{"formula": "Nb₈AsP₇", "sg": "Cmm2", "case": "(010)-plane biaxial strain: +0.8%", "xc": "r²SCAN", "unit-cell parameter a [angstrom]": 6.755, "b-axis length [angstrom]": 6.679, "length of lattice vector c [angstrom]": 11.57, "ρ [g/cm^3]": 6.583, "average nearest-neighbor distance [angstrom]": 2.551, "shortest P–neighbor distance in the first coordination shell [angstrom]": 2.543}
{"formula": "Ni₂YSi₂", "sg": "I4/mmm", "case": "(110)-plane biaxial strain: -1%", "xc": "r²SCAN", "unit-cell parameter a [angstrom]": 3.947, "length of lattice vector c [angstrom]": 9.396, "ρ [g/cm^3]": 5.955, "average nearest-neighbor distance [angstrom]": 2.428, "shortest Ni–neighbor distance in the first coordination shell [angstrom]": 2.281, "largest Ni–ligand distance in the first coordination shell [angstrom]": 2.281, "experiment": "unstrained Ni2YSi2 (I4/mmm): a = 3.955, c = 9.568 Å (powder, X-ray diffraction)"}
{"formula": "silver indium sulfide", "sg": "Pmn2₁", "xc": "r²SCAN", "unit-cell parameter a [angstrom]": 4.139, "b-axis length [angstrom]": 8.314, "length of lattice vector c [angstrom]": 5.803, "ρ [g/cm^3]": 4.770, "average nearest-neighbor distance [angstrom]": 2.450, "experiment": "AgInS2 (chalcopyrite, I-42d): density = 5 g/cm³ (low-temperature form)"}
{"formula": "SrTiSb", "sg": "I4/mmm", "case": "-0.5% biaxial strain in the (110) plane", "xc": "r²SCAN", "unit-cell parameter a [angstrom]": 4.377, "length of lattice vector c [angstrom]": 17.20, "ρ [g/cm^3]": 5.187, "average nearest-neighbor distance [angstrom]": 3.021, "shortest Sb–neighbor distance in the first coordination shell [angstrom]": 2.910, "largest Sb–ligand distance in the first coordination shell [angstrom]": 3.262}